Calculated properties

Task: estimate the AM05 result for KAlF4 (potassium aluminum tetrafluoride) (I-4m2) (remark: doubtful: it includes the strain energy of another functional's geometry).
Answer: E_f -3.21 eV/atom

Task: estimate the MACE-MPA-0 (machine-learned potential) result for MgCd3Se2S2 (P-42m) (2/2 SL).
Answer: E_f -0.81 eV/atom

Task: estimate the SevenNet-l3i5 (machine-learned potential) result for Ta4GeSi7 (Imm2).
Answer: E_f -0.35 eV/atom

Q: What does DFT (LDA) give for HfZr3N4 (Cmmm) (remark: doubtful: it includes the strain energy of another functional's geometry)?
A: The E_f is -2.17 eV/atom.

Q: What does DFT-PBEsol give for ZnHgS2 (Pmn21)?
A: The E_f is -0.47 eV/atom.

Task: estimate the PW91 result for NiMn (P-6m2) (remark: doubtful).
Answer: E_f 0.07 eV/atom

Task: estimate the DFT-PBEsol result for RbAgY2F8 (P21/m) (2 + 2 superlattice).
Answer: E_f -3.36 eV/atom

Task: estimate the PET-OMat-S (machine-learned potential) result for MnFeCoNi (Pmmn) (1/1 SL).
Answer: E_f 0.04 eV/atom

Q: What does PET-OMat-S (machine-learned potential) give for ScTlSe2 (R-3m)?
A: The E_f is -1.26 eV/atom.

Q: What does MACE-MPA-0 (machine-learned potential) give for Cs2WBr3Cl3 (R3m) (1/1 SL)?
A: The E_f is -1.42 eV/atom.

Task: estimate the DFT-PBE result for Co2NiPtCu4 (P4mm) (2/2 SL).
Answer: E_f 0.04 eV/atom

Task: estimate the DFT-PBEsol result for chlorargyrite (silver(I) chloride).
Answer: E_f -0.42 eV/atom
Measurements on it find a formation enthalpy of -127 kJ/mol (cubic, 298 K).

Q: What does LAK give for TiNbCuRuAl4 (Pmm2) (1 + 1 superlattice) (remark: doubtful: it includes the strain energy of another functional's geometry)?
A: The E_f is -0.35 eV/atom.

Task: estimate the SevenNet-l3i5 (machine-learned potential) result for FeCoPdNi (Pmmm).
Answer: E_f 0.00 eV/atom

Q: What does r2SCAN+rVV10 give for LiAuB2C2 (P-3m1)?
A: The E_f is 0.00 eV/atom.

Q: What does PW91 give for MoWB4 (P-3m1) (4/4 SL) (remark: doubtful: it includes the strain energy of another functional's geometry)?
A: The E_f is -0.37 eV/atom.

Q: What does DFT-PBE give for CoPtSi2 (P4mm) (remark: doubtful: it includes the strain energy of another functional's geometry)?
A: The E_f is -0.46 eV/atom.

Task: estimate the DFT-PBEsol result for LaZn2 (P6/mmm).
Answer: E_f -0.32 eV/atom
In the lab, LaZn2 (Imma) shows a formation enthalpy of -101.1 kJ/mol (powder, 298 K, solution calorimetry in liquid tin).

Task: estimate the DFT-PBE result for FeNiGe (P63/mmc).
Answer: E_f -0.15 eV/atom

Q: What does PBE+D3(BJ) give for InBSb2 (P-4m2)?
A: The E_f is 0.42 eV/atom.

Task: estimate the MACE-MPA-0 (machine-learned potential) result for Mn3Fe3Sn2 (P-6m2).
Answer: E_f 0.08 eV/atom

Q: What does PET-OMat-S (machine-learned potential) give for Ga2AlInN2As2 (P3m1) (2/2 SL)?
A: The E_f is -0.04 eV/atom.

Q: What does DFT-PBEsol give for Co3SiGe (P-6m2) (3/3 SL)?
A: The E_f is -0.27 eV/atom.

Q: What does DFT-PBEsol give for SnSiO4 (Pmn21)?
A: The E_f is -2.11 eV/atom.